Calculated properties

With r²SCAN, we obtain for Pd8CuAuIn6 in I4/mmm a volume of 16.8 Å³/atom.
Calculations on Cs3SO4H in P-43m (+1% uniaxial strain along [111]) with HSE06 yield a volume of 24.3 Å³/atom.
Calculations on BaSrCa2As2O in I4mm with MACE-MPA-0+D3(BJ) (machine-learned potential) yield a volume of 25.2 Å³/atom.
With PBEsol, we obtain for LiTiRhSn in F-43m a volume of 15.0 Å³/atom.
With EAM (force field), we obtain for AuAg5 in C2/m (at 16 GPa) a volume of 15.2 Å³/atom.
Calculations on lithium scandate (LiScO2) in R-3m with r²SCAN yield a volume of 12.5 Å³/atom.
Calculations on IrCuZnGa in I-4m2 (+1.2% biaxial strain in the (001) plane) with PBEsol yield a volume of 13.3 Å³/atom.
With PET-OMAD-S (machine-learned potential), we obtain for ScGe3O6H3 in R3m a volume of 13.3 Å³/atom.
Calculations on AgIn3Sb3 in I4mm with PBEsol yield a volume of 24.5 Å³/atom.
As measured, Se (P21/c) at ambient pressure has a volume of 30.28 Å³/atom (diffraction). Calculations on selenium (Se) in R-3m (at 8 GPa) with rVV10 yield a volume of 22.2 Å³/atom.
Calculations on Ru5Pt2Si2Ge2 in P3m1 (at 20 GPa) with r²SCAN yield a volume of 13.6 Å³/atom.
Calculations on PbHfSiO5 in C2/c (-0.75% biaxial strain in the (100) plane) with MACE-MPA-0 (machine-learned potential) yield a volume of 13.9 Å³/atom.
Calculations on carbon disulfide (CS2) in Cmce (at 0.5 GPa) with LDA yield a volume of 21.0 Å³/atom.
With HSE06+D3(BJ), we obtain for MoNbS4 in Pmmn a volume of 17.4 Å³/atom.
With r²SCAN, we obtain for CaNiSn in P4/nmm (-2% uniaxial strain along [001]) a volume of 22.2 Å³/atom.
When Ag (Fm-3m) is measured, the volume is 17.06 Å³/atom (diffraction). With PET-MAD-S 1.6 (machine-learned potential), we obtain for silver (Ag) in Pm-3n a volume of 18.1 Å³/atom.